Calculated properties

[BEEF-vdW] CsCl-type YCu: a-axis lattice constant = 3.497 Å; vs measured: a = 3.476 Å (CsCl type, 298 K)
[r2SCAN+rVV10] α-BaZn2As2: cohesion energy = 3.19 eV/atom
[r²SCAN] Ba3GeS5 [Pnma, orthorhombic]: cohesion energy = 4.63 eV/atom
[r²SCAN] beta1-Ni3Si: a-axis lattice constant = 3.464 Å; vs measured: a = 3.504 Å